First-principles data

LaIr$_{4}$PbB$_{4}$ (space group F222) by DFT (r2SCAN) -> density 12.62 g/cm³, energy above competing phases 54 meV/atom, cohesive energy 6.52 eV/atom, states at Fermi level 0.30 per eV per atom
BaSrO$_{2}$ (space group P$\bar{6}$m2) by HSEsol -> calculated band gap 4.04 eV
CaAuIn$_{2}$ (space group Cmcm) by DFT-PBE -> energy of formation -0.54 eV per atom
sodium tetrafluoroferrate(III) (NaFeF$_{4}$) (space group I4$_{1}$/a) by r2SCAN+U -> density 3.48 g/cm³ [experiment: NaFeF4 (NaNbO2F2 type, P21/c): density 3.28 g/cm³ (single crystal, measured density)]
Ag4SO4 (space group F-43m) by r2SCAN+D4 -> volume 17.6 Å³ per atom
PbCdF$_{6}$ (space group R$\bar{3}$) by r2SCAN+rVV10 -> volume 14.8 Å³ per atom
potassium pentafluoromanganate(III) (K$_{2}$MnF$_{5}$) (space group P4/mmm) by r2SCAN+U -> density 2.77 g/cm³, energy above competing phases 15 meV/atom [experiment: K2MnF5 (phase not stated): density 2.985 g/cm³ (298 K)]
MgPd$_{2}$Zn (space group P4/mmm) by DFT (r2SCAN) -> bulk modulus 127 GPa
magnesium bromate (Mg(BrO$_{3}$)$_{2}$) (space group P2$_{1}$) by DFT (r2SCAN) -> volume 14.5 Å³ per atom
W$_{3}$Mo$_{2}$Se$_{6}$Cl$_{6}$ (space group P31m) by r2SCAN+rVV10 -> energy of formation -0.91 eV per atom
Cs$_{4}$Ge$_{9}$ (space group I4mm) by DFT (r2SCAN) -> energy of formation -0.22 eV per atom
Nb$_{6}$IrAs (space group Pm$\bar{3}$) by DFT (r2SCAN) -> net moment 0.00 μB per atom
Sr$_{2}$CoSnO$_{6}$ (space group R$\bar{3}$) by r2SCAN+rVV10 -> volume 11.8 Å³ per atom
LiAgSnF6 (space group Pc) by DFT (r2SCAN) -> energy of formation -2.51 eV per atom
nickel monoxide (NiO) (space group P$\bar{3}$m1) by r2SCAN+U -> calculated least direct gap 3.48 eV [experiment: NiO (R-3m): band gap 4.0 eV (powder, O K-edge x-ray emission and absorption)]
Ba2LuWO6 (space group I4/mmm) by r2SCAN+U -> calculated band gap 0.99 eV
PbZnTeO6 (space group P42nm) by r2SCAN+rVV10 -> energy of formation -1.24 eV per atom
CuInTe2 (space group I-42d) by DFT (r2SCAN) -> density 5.94 g/cm³, energy above competing phases -31 meV/atom, cohesive energy 3.07 eV/atom [experiment: density 6.02 g/cm³ (chalcopyrite), cohesive energy 2.78 eV per atom (heat of atomization)]
NiMnO$_{2}$(OH)$_{2}$ (space group C2/m) by r2SCAN+rVV10 -> shear modulus 45 GPa, Young's modulus 121 GPa
Tl2GeTe3 (space group C2/m) by HSEsol -> calculated least direct gap 0.80 eV, density 7.01 g/cm³ [experiment: Tl2GeTe3 (orthorhombic): density 7.61 g/cm³ (single crystal, calculated from lattice parameters, X-ray)]
ScMoO$_{2}$(OH)$_{2}$ (space group Fdd2) by r2SCAN+U -> density 4.54 g/cm³, energy above competing phases 2 meV/atom
Sr$_{3}$YCo$_{2}$O$_{8}$ (space group Amm2) by DFT (r2SCAN) -> energy of formation -2.50 eV per atom
KCrVO6 (space group P21) by r2SCAN+rVV10 -> shear modulus 19.8 GPa, Young's modulus 50.7 GPa
YAlO3 (space group Pnma) by hybrid DFT (HSE06) -> calculated least direct gap 7.36 eV
Mn2SiO4 (space group I-42d) by r2SCAN+U -> calculated least direct gap 3.23 eV
Ca$_{3}$PbHgO$_{6}$ (space group R$\bar{3}$c) by DFT (r2SCAN) -> electronic permittivity by r2SCAN 4.55
V$_{4}$FeIrSi$_{2}$ (space group Pm) by DFT (r2SCAN) -> energy of formation -0.51 eV per atom
K3Mn3Br4Cl8 (space group P-1) by DFT-PBE -> net moment 0.67 μB per atom
La$_{2}$Mn$_{2}$O$_{2}$S$_{3}$ (space group I$\bar{4}$m2) by DFT (r2SCAN) -> net moment 0.00 μB per atom
Mn3Fe2F12 (space group R-3c) by r2SCAN+U -> density 2.57 g/cm³, energy above competing phases 102 meV/atom
CeCoSi$_{2}$ (space group Cmcm) by DFT-PBE -> energy of formation -0.78 eV per atom
ScTi$_{4}$S$_{5}$ (space group C2) by DFT (r2SCAN) -> shear modulus 103 GPa, Young's modulus 247 GPa